Crystal & Symmetry & Case & Method & Remark & Highest phonon wavenumber at q = 0 (without LO–TO splitting) [1/cm] & measured \\
\hline
AgCuC$_{2}$ & C2/m, #12 & - & DFT-PBEsol & without LO-TO splitting & 528 & - \\
ZnGeTeO$_{6}$ & P312, #149 & - & DFT-r2SCAN & without LO-TO splitting & 710 & - \\
HfSn$_{2}$Te$_{6}$ & P-3m1, #164 & biaxially strained by +2% in the (0001) plane, cell otherwise fixed & rVV10 & without LO-TO splitting & 156 & - \\
BaScGeF & P4/nmm, #129 & (110) plane strained biaxially by -1% & DFT-r2SCAN & without LO-TO splitting & 261 & - \\
Co$_{3}$Cu & I4/mmm, #139 & - & HSE03 & without LO-TO splitting & 259 & - \\
K3InNb2O8 & P-3m1 & - & DFT-PBEsol & without LO-TO splitting & 888 & - \\
HfZrMo$_{2}$Si$_{2}$ & I4mm, #107 & - & DFT-HSE06 & without LO-TO splitting & 366 & - \\
TiPdAu & I4mm, #107 & - & DFT-PBEsol & without LO-TO splitting & 218 & - \\
HfNiCuSi$_{2}$ & I-4m2, #119 & - & SevenNet-0 (machine-learned potential) & without LO-TO splitting & 534 & - \\
stannite-type Cu$_{2}$ZnSiTe$_{4}$ & - & uniaxial strain ε = -0.75% along [110] & DFT-PBEsol & without LO-TO splitting & 346 & - \\
Pb$_{7}$Ge$_{9}$ & P3m1, #156 & at the lattice parameters of Sn$_{7}$Ge$_{9}$ & DFT-PBEsol & without LO-TO splitting & 264 & - \\
Pb$_{3}$Sn$_{2}$SeTe$_{4}$ & R-3m, #166 & - & MACE-MPA-0 (machine-learned potential) & without LO-TO splitting & 141 & - \\
In3AlP2As2 & Amm2 & +1% uniaxial strain along [001] & DFT-r2SCAN & without LO-TO splitting & 360 & - \\
Ba$_{3}$Fe$_{2}$PbSe$_{9}$ & P-3m1, #164 & - & DFT-PBEsol & without LO-TO splitting & 207 & - \\
NaAl$_{2}$S$_{3}$I & Cm, #8 & (001) plane strained biaxially by -0.75% & DFT-PBEsol & without LO-TO splitting & 483 & - \\
Ca$_{2}$ZrMnO$_{6}$ & Fm-3m, #225 & at the lattice parameters of Sr$_{2}$ZrMnO$_{6}$ & DFT-r2SCAN & without LO-TO splitting & 835 & - \\
BaBi$_{2}$O$_{6}$ & P-31m, #162 & - & DFT-PBEsol & without LO-TO splitting & 554 & - \\
HfSe & P6$_{3}$/mmc, #194 & - & MACE-MPA-0 (machine-learned potential) & without LO-TO splitting & 193 & - \\
Hg$_{2}$Zn$_{2}$Se$_{3}$Te & Cm, #8 & (001) plane strained biaxially by +1.2% & Stillinger-Weber (force field) & without LO-TO splitting & 301 & - \\
Ba$_{4}$As$_{2}$HBr & R-3m, #166 & (0001) plane strained biaxially by +3% & r²SCAN+D4 & without LO-TO splitting & 648 & - \\
Sr$_{4}$Cu$_{2}$N & I4/mmm, #139 & - & PET-OMat-S (machine-learned potential) & without LO-TO splitting & 276 & - \\
Y2Sc3In2N7 & R3m & -4.5% biaxial strain in the (0001) plane, other dimensions held & DFT-HSE06 & without LO-TO splitting & 716 & - \\
Ca$_{2}$MgCrO$_{6}$ & I4/m, #87 & - & DFT-r2SCAN & without LO-TO splitting & 794 & - \\
Cd$_{2}$Cu$_{2}$SiGe & P-6m2, #187 & - & vdW-DF-cx & without LO-TO splitting & 281 & - \\
cadmium orthosilicate & I4/mmm, #139 & at the lattice parameters of Sr$_{2}$SiO$_{4}$ & WC & without LO-TO splitting & 603 & - \\
cinnabar (mercuric sulfide) & - & sheared by +1.5% between the [0001] and [1-100] axes & r²SCAN+D3(BJ) & without LO-TO splitting & 344 & unstrained HgS (P3121): highest zone-centre phonon 342 cm⁻¹ (Raman and infrared spectroscopy) \\
delafossite CuAlO2 & R-3m & +0.5% biaxial strain in the (10-10) plane & DFT-r2SCAN & without LO-TO splitting & 766 & unstrained CuAlO2 (delafossite, R-3m): highest zone-centre phonon 767 cm⁻¹ (powder, Raman spectroscopy) \\
BeCdSi$_{2}$As$_{4}$ & I-4, #82 & uniaxial strain ε = -0.75% along [001] & DFT-r2SCAN & without LO-TO splitting & 472 & - \\
Nb$_{2}$Mn & I4/mcm, #140 & - & DFT-HSE06 & without LO-TO splitting & 319 & - \\
dihafnium sulfide & P6$_{3}$/mmc, #194 & - & DFT-PBEsol & without LO-TO splitting & 326 & - \\
RuGa2 & Fddd & at 3 GPa & DFT-r2SCAN & without LO-TO splitting & 300 & - \\
CuAu$_{5}$ & Cmmm, #65 & - & PET-OMat-S (machine-learned potential) & without LO-TO splitting & 143 & - \\